* WNi3Zn2 (P4/mmm): mBEEF calculated Eg 0.00 eV
* TaVCSe2 (P3m1), on the lattice of TaNbCSe2: HISS calculated Eg 0.00 eV
* Cu7Al (P-6m2), lattice fixed to that of Zn7Al: hybrid DFT (HSE06) calculated Eg 0.00 eV
* NbCoNiAl (F-43m), uniaxially strained by -1% along [111]: WC calculated Eg 0.00 eV
* SrLa2S2F4 (I4/mmm), (001) biaxial strain, ε = +0.5%: hybrid DFT (HSE06) calculated Eg 2.75 eV
* YN (P63/mmc): DD-r2SCANH calculated Eg 1.95 eV [experiment: YN (Fm-3m): band gap 1.5 eV]
* ZrO2 (C2/m): hybrid DFT (HSE06) calculated Eg 5.74 eV [experiment: ZrO2 (P21/c): band gap 5.5 eV]
* Sr2GaO4 (I4/mmm): hybrid DFT (HSE06) calculated Eg 0.00 eV
* Be4SO3 (Amm2), (001) biaxial strain, ε = -1%: HISS calculated Eg 4.86 eV
* TiSi3C4 (P3m1), +2.4% uniaxial strain along [0001], other dimensions held: hybrid DFT (HSE06) calculated Eg 1.48 eV
* K4SeSO6 (P3m1), (0001) biaxial strain, ε = -3%: HISS calculated Eg 6.48 eV
* ordered Sn0.5Ge0.5O2 (Pmmm), uniaxially strained by +3% along [100]: DD-r2SCANH calculated Eg 3.60 eV
* Ni2Ga2Sn (P-3m1), (0001) biaxial strain, ε = -4.5%: HSE03 calculated Eg 0.00 eV
* BeZn4Se2Te3 (Cm), at 2 gigapascals: DD-r2SCANH calculated Eg 2.61 eV
* SrCaI4 (P2/m): HSE06+D3 calculated Eg 4.69 eV
* SnGeSi4 (P3m1): SCAN+rVV10 calculated Eg 0.00 eV
* Si2CGe (I-42d), -2.25% biaxial strain in the (001) plane: DFT (LDA) calculated Eg 0.52 eV
* Ga2BAs3 (I-4m2), +3% biaxial strain in the (001) plane: WC calculated Eg 0.52 eV
* CaPb2Br2Cl4 (Cm): r2SCAN50 calculated Eg 6.83 eV
* ordered SrS0.5Se0.5 (P4/mmm), (110) biaxial strain, ε = -2.25%: hybrid DFT (HSE06) calculated Eg 3.15 eV
* HfSnGe2O8 (C2/m): SOGGA11-X calculated Eg 5.91 eV
* RbTlPdF3Br (Pm), -1% biaxial strain in the (001) plane: DFT (PBEsol) calculated Eg 1.33 eV
* LiTaRuGe (F-43m), lattice fixed to that of LiTaRuSi: Hartree-Fock calculated Eg 6.51 eV
* ordered ZnS0.75Te0.25 (Pmm2): DFT (LDA) calculated Eg 1.20 eV